LiCuHBr [P3m1] by GGA-PBEsol => volume 14 A^3/atom
rutile cobalt(II) fluoride by GGA-PBE => volume 12 A^3/atom; vs measured: volume 11.68 Å³/atom (diffraction)
trigonal TiSiC2 [P3m1], at 3 GPa by GGA-PBE => volume 12 A^3/atom
orthorhombic H2MnFeO4 [Pmc2_1], -1% uniaxial strain along [010] by GGA-PBEsol => volume 8 A^3/atom
monoclinic In3AlGaAs5 [Cm] by MACE-MPA-0 (machine-learned potential) => volume 27 A^3/atom
trigonal SnSi5 [P3m1] by GGA-PBEsol => volume 22 A^3/atom
rhombohedral AuGaO2 [R3m] by DFT-LDA => volume 13 A^3/atom
Cu2FeSSe2 [P3m1], -1% uniaxial strain along [11-20] by PET-OMat-S (machine-learned potential) => volume 18 A^3/atom